First-principles data

SnNbS4 [P-3m1] by r2SCAN, from the optical spectrum -> plasma energy of the free electrons 2.06 eV
WTe2 [P-6m2] by HSE06 -> computed band gap 1.43 eV; vs measured: WTe2 (1T' monolayer, Pmn21): band gap = 0.06 eV (monolayer, film, ARPES)
LiICl4 [P-1] by r2SCAN+rVV10 -> magnetic moment 0.00 μB per atom
K2TiH6 [P-62m] by r²SCAN -> computed least direct gap 3.51 eV